Simulation summary

When AgCl (Fm-3m) is measured, the volume is 21.33 Å³/atom (diffraction). Calculations on rock-salt silver monochloride with r2SCAN+D3(BJ) yield a cell volume per atom of 20.9 Å3/atom.